DFT results

| formula | symmetry | case | theory | remark | result | lab value |
|---|---|---|---|---|---|---|
| Hf2ZrV2O10 | R3m | - | DFT (PBEsol) | - | largest spin moment on one atom 1.099 μB | - |
| MgNiTi2O6 | R3 | +2% biaxial strain in the (0001) plane, other dimensions held | PBEsol+U | - | largest spin moment on one atom 1.752 μB | - |
| Ti3VO8 | Cmmm | +2.4% equibiaxial strain in (001) | TPSS | - | largest spin moment on one atom 0.853 μB | - |
| Cd3MnAs2I2 | P3m1 | AFM stacking of FM (0001) layers | HSE06 hybrid DFT | - | largest spin moment on one atom 4.469 μB | - |
| FePtGe2 | P21 | -2.4% biaxial strain in the (001) plane | DFT (PBE) | - | largest spin moment on one atom 1.694 μB; energy relative to the unstrained cell 7.701 meV/atom; mean in-plane stress, positive in tension -3.507 GPa | - |
| BaMnSbBi | I4/mmm | - | PBE+U | - | largest spin moment on one atom 4.393 μB | - |
| alpha-MnTe | P63/mmc | - | HSE06 hybrid DFT | - | largest spin moment on one atom 4.444 μB | ordered moment = 4.8 μB (hexagonal NiAs type, for Mn, neutron diffraction) |
| Cr2Se3 | R-3 | - | SCAN | - | largest spin moment on one atom 2.870 μB | ordered moment = 2.6 μB (for Cr, 6.5 K, quoted from the magnetic structure study of Adachi et al.) |
| PdNiAg2 | Pmmm | AFM stacking of FM (100) layers | DFT (PBE) | - | largest spin moment on one atom 0.002 μB; energy relative to the ferromagnetic start 4.02 meV per Ni atom | - |
| VFeP2S6 | C2 | 4 GPa | DFT (PBEsol) | - | largest spin moment on one atom 2.854 μB | - |
| Mn2BiVO6 | Cmcm | - | r2SCAN meta-GGA | - | largest spin moment on one atom 4.470 μB | - |
| calcite-type FeBO3 | R-3c | - | r2SCAN meta-GGA | not the ground state | largest spin moment on one atom 4.212 μB | ordered moment = 4.7 μB (for Fe, 77 K) |
| TiMoCo | Amm2 | - | DFT (PBE) | - | largest spin moment on one atom 0.270 μB | - |
| VCl2 | C2/m | +3% shear strain between [010] and [001] | PBE+D3(BJ) | - | largest spin moment on one atom 2.474 μB; energy relative to the unstrained cell 0.495 meV/atom; shear stress 0.266 GPa | - |
| CaNb2V2O11 | R-3m | - | PBE+U | - | largest spin moment on one atom 0.000 μB | - |
| Bi2RuFeO6 | R3 | -0.5% equibiaxial strain in (0001) | DFT (PBEsol) | - | largest spin moment on one atom 3.596 μB; energy relative to the unstrained cell 0.451 meV/atom; mean in-plane stress, positive in tension -1.157 GPa | - |